Computed values

Cu2TeS3 in Cc, monoclinic | r2SCAN+rVV10 | static dielectric constant: 15.7
NaAlO2 in Pna21 | r2SCAN | static dielectric constant: 5.5
Cs2ZrSnTe4 in P2/c | r2SCAN+rVV10 | static dielectric constant: 22.7
GaAl3O6 in Pna2_1, orthorhombic | r2SCAN | static dielectric constant: 11.2
TiSnO4 in Cmm2, orthorhombic | r2SCAN | static dielectric constant: 28.5
La2NSeF in I-4m2, tetragonal | r2SCAN | static dielectric constant: 42.0
M-type lutetium tantalate | r2SCAN | static dielectric constant: 19.2; vs experiment: LuTaO4 (M'-type fergusonite, P2/a, P2/c): static permittivity = 16.2 (ceramic, 300 K, infrared reflectivity fit)
AlMoO4 in C2/m, monoclinic | r2SCAN+D4 | static dielectric constant: 31.6